Calculated properties

As2CaGa2 in R-3m | r2SCAN+rVV10 | magnetic moment: 0.00 μB per atom
GaGe2La2 in Amm2 | r2SCAN | magnetic moment: 0.10 μB per atom
La2PdO2S2 in Immm | HSE06 | magnetic moment: 0.00 μB per atom
F4MgSr in Cmc21 | r2SCAN0 | magnetic moment: 0.00 μB per atom
CoNi3Si2 in P-3m1 | r2SCAN | magnetic moment: 0.00 μB per atom
Bi2O2S in Pnnm | HSE06 | magnetic moment: 0.00 μB per atom
Ba2O6ReTi in R-3m | r2SCAN | magnetic moment: 0.00 μB per atom
AuCuLiSn in P-3m1 | r2SCAN | magnetic moment: 0.00 μB per atom
GdPt in I41/amd | r2SCAN | magnetic moment: 3.73 μB per atom; vs measured: GdPt (Pnma): net moment 3.35 μB/atom (at 4.2 K, from the spontaneous magnetisation)
Li2SrCrO4 in I-42m | r2SCAN+U | magnetic moment: 0.00 μB per atom
BaRhSi in P4/nmm | r2SCAN | magnetic moment: 0.11 μB per atom
N6Re3Si2W3 in P3m1 | r2SCAN | magnetic moment: 0.00 μB per atom
Ni4MnO5 in R-3m | r2SCAN+U | magnetic moment: 0.00 μB per atom
BaAuAs in P63/mmc | r2SCAN | magnetic moment: 0.00 μB per atom
Ag3MnO8V2 in C2/m | r2SCAN+U | magnetic moment: 0.00 μB per atom
BaNa2O5W in Ama2 | r2SCAN | magnetic moment: 0.00 μB per atom
Ca2O6SrTe in Pc | r2SCAN | magnetic moment: 0.00 μB per atom
Al2GeTm5 in Fmmm | r2SCAN (remark: 4f moments left out) | magnetic moment: 0.00 μB per atom
HIrO2 in Pmn21 | r2SCAN+D4 | magnetic moment: 0.00 μB per atom
antiperovskite Fe3NSn | r2SCAN | magnetic moment: 1.31 μB per atom
RbFeCl3 in Amm2 | PBE | magnetic moment: 0.00 μB per atom
AlCaO4Y in I4mm | r2SCAN | magnetic moment: 0.00 μB per atom
U2W2C3 in C2/m | r2SCAN | magnetic moment: 0.00 μB per atom
CoF6Tl in Fm-3m | r2SCAN+U | magnetic moment: 0.00 μB per atom